DFT results

Formula  Space group  System  Theory  Remark  Calculated electronic band gap [eV]  lab value
hexagonal lithium iodate  -  -  HSEsol  -  5.12  band gap 4.0 eV (298 K)
monoclinic Ga2S3  Cc  -  r²SCAN0  -  4.02  band gap 3.2 eV
Na₂CdSnS₄  C2  -  r²SCAN0  -  4.04  -
ZnAs  Pbca  on the r2SCAN structure  LC-ωPBE  -  4.91  band gap 0.9 eV (diffuse reflectance)
K2AgVS4  Fddd  on the r2SCAN+rVV10 structure  G₀W₀@HSE06  -  2.83  -
rubidium cobalt fluoride  Pm3̄m  -  PBEsol  -  0.41  -
KBaB₅O₉  P2₁/c  -  revPBE  -  5.05  -
defect chalcopyrite cadmium indium telluride  -  on the r2SCAN+rVV10 structure  G₀W₀@PBE  -  1.65  band gap 1.15 eV (293 K, indirect, unpolarized, optical absorption)
potassium hydroxide  P2₁/c  -  r2SCAN  -  4.56  -
neodymium vanadate  I4₁/amd  on the r2SCAN structure  PBE0  4f levels left out  5.29  optical gap 3.72 eV (zircon, single crystal, 298 K, direct, from Urbach-edge fit, optical absorption)
rock-salt rubidium iodide  -  on the r2SCAN+rVV10 structure  HSE06, changed by as much as spin-orbit coupling changes the semilocal one  -  4.62  band gap 6.1 eV (rocksalt)
cubic perovskite cesium tin trichloride  -  -  HSE06  -  1.44  band gap 2.83 eV (cubic perovskite, powder, 300 K, UV-visible diffuse reflectance)